HSE06 run on triclinic TaBiO4, niobium atom occupying a tantalum lattice site (NbTa) (site 1 of 2), 1/4 substitution finished: calculated widest gap near the Fermi level = 4.141 eV, calculated gap between filled and empty levels = 4.141 eV; vs expt.: undoped TaBiO4 (P-1): band gap = 2.77 eV (powder, UV-visible diffuse reflectance)
PBEsol run on chalcopyrite CuBSe2, lithium atom occupying a copper lattice site (LiCu), 1/10 substitution finished: calculated widest gap near the Fermi level = 1.368 eV, calculated gap between filled and empty levels = 1.368 eV
r2SCAN+D3(BJ)+SOC run on Zn4Hg3Te7 (P1, no. 1), cadmium atom occupying a mercury lattice site (CdHg) (site 1 of 3), 1/6 substitution finished: calculated widest gap near the Fermi level = 0.484 eV, calculated gap between filled and empty levels = 0.484 eV
GW (G0W0@r2SCAN) run on GaZnAgS3 (Cm, no. 8), selenium atom occupying a sulfur lattice site (SeS) (next to 1 Ag, 1 Ga and 2 Zn), 1/18 substitution finished: calculated widest gap near the Fermi level = 1.965 eV, calculated gap between filled and empty levels = 1.965 eV
HSE06 run on RhBr3, S substituting for Br in a sheet, 1 in 24 finished: calculated widest gap near the Fermi level = 1.940 eV, calculated gap between filled and empty levels = 1.940 eV, net spin moment of the cell = 1 μB, largest spin moment on one atom = 0.502 μB
GW (G0W0@HSE06) run on ordered Sn0.5Ge0.0625Si0.4375 (P-4, no. 81), neutral interstitial silicon (Si(i)), periodic cell with 32 atoms (remark: doubtful) finished: calculated widest gap near the Fermi level = 0.266 eV, calculated gap between filled and empty levels = 0.266 eV
r2SCAN run on KLaTi2O6 (Imm2) finished: calculated widest gap near the Fermi level = 2.371 eV, calculated gap between filled and empty levels = 2.371 eV
HSE06 run on scrutinyite (PbO2), germanium atom occupying a lead lattice site (GePb), 1/8 substitution finished: calculated widest gap near the Fermi level = 0.331 eV, calculated gap between filled and empty levels = 0.331 eV; vs expt.: undoped PbO2 (β, P42/mnm): optical gap = 1.7 eV
HISS+SOC run on Rb4CdBr6 (R-3c) finished: calculated widest gap near the Fermi level = 4.927 eV, calculated gap between filled and empty levels = 4.927 eV
AM05 run on NaRb5O2Te (P4/mmm, no. 123) finished: calculated widest gap near the Fermi level = 0.737 eV, calculated gap between filled and empty levels = 0.737 eV
DD-RSH-CAM run on HfS3 (P21/m, no. 11), ruthenium atom occupying a sulfur lattice site (RuS) (site 2 of 3), 4.17% Ru doping finished: calculated widest gap near the Fermi level = 1.823 eV, calculated gap between filled and empty levels = 1.823 eV, net spin moment of the cell = 2 μB, largest spin moment on one atom = 1.505 μB; vs expt.: undoped HfS3 (monoclinic P2_1/m, P21/m): band gap = 2.45 eV (single crystal, UV-VIS absorption)
HSE06 run on SrLaAsS (R3m) finished: calculated widest gap near the Fermi level = 1.307 eV, calculated gap between filled and empty levels = 1.307 eV
DD-RSH-CAM run on FeSO4F (C2/c) (remark: not the ground state) finished: calculated widest gap near the Fermi level = 6.333 eV, calculated gap between filled and empty levels = 6.333 eV, largest spin moment on one atom = 4.454 μB; vs expt.: ordered moment = 4.32 μB (for Fe, at 2 K, by neutron diffraction)
HSE06 run on ordered CdS0.75Te0.25 (Pm, no. 6) finished: calculated widest gap near the Fermi level = 1.241 eV, calculated gap between filled and empty levels = 1.241 eV
r2SCAN run on Al3GaIn2P6 (Pm, no. 6), neutral interstitial indium (In(i)), periodic cell with 24 atoms finished: calculated widest gap near the Fermi level = 0.562 eV, calculated gap between filled and empty levels = 0.000 eV
HSE06 run on Cd8LuS9 (R3m, no. 160), far configuration finished: calculated widest gap near the Fermi level = 2.205 eV, calculated gap between filled and empty levels = 0.000 eV
HSE06 run on Ga3PAsSb (Pm, no. 6) finished: calculated widest gap near the Fermi level = 0.819 eV, calculated gap between filled and empty levels = 0.819 eV
PBEsol run on MgHgSe2 (Pna21), Au substituting for Mg, 1 in 8 finished: calculated widest gap near the Fermi level = 0.286 eV, calculated gap between filled and empty levels = 0.000 eV
MS1 run on PtBaAs2O8 (C2/m, no. 12) finished: calculated widest gap near the Fermi level = 1.976 eV, calculated gap between filled and empty levels = 1.976 eV
mTASK run on InGa3Al2N6 (P31m), C substituting for N (next to 1 Al and 3 Ga), 1 in 18 finished: calculated widest gap near the Fermi level = 2.558 eV, calculated gap between filled and empty levels = 0.000 eV
r2SCAN run on Cu2Y2O5 (Pnma, no. 62) finished: calculated widest gap near the Fermi level = 2.489 eV, calculated gap between filled and empty levels = 0.080 eV
HSE06 run on Ca2NI (P63/mmc), La substituting for Ca, 1 in 16 finished: calculated widest gap near the Fermi level = 3.010 eV, calculated gap between filled and empty levels = 0.000 eV
HSE06 run on SnCs2Cl4Br2 (I4/mmm, no. 139), oxygen atom occupying a chlorine lattice site (OCl), 1/16 substitution finished: calculated widest gap near the Fermi level = 3.130 eV, calculated gap between filled and empty levels = 3.130 eV, net spin moment of the cell = 1 μB, largest spin moment on one atom = 0.811 μB
HSE06 run on Sr2SnO4 (P42/ncm), Pd substituting for Sn, 1 in 4 finished: calculated widest gap near the Fermi level = 2.614 eV, calculated gap between filled and empty levels = 2.614 eV; vs expt.: undoped Sr2SnO4 (Cmce): optical gap = 4.6 eV (roughly, at an unstated temperature, by optical absorption)